- zinc-blende lead telluride in F-43m, treated as non-magnetic: HSEsol heat of formation -0.15 eV/atom; vs experimental value: PbTe (Fm-3m): formation enthalpy = -70.6 kJ/mol (at 298 K)
- ZrTa5C6 in C2/m: DFT (r2SCAN) heat of formation -0.75 eV/atom
- Sm5Bi4Te in I4/m: r2SCAN+rVV10 heat of formation -1.31 eV/atom
- Pt7Au in Fm-3m: DFT (r2SCAN) heat of formation 0.03 eV/atom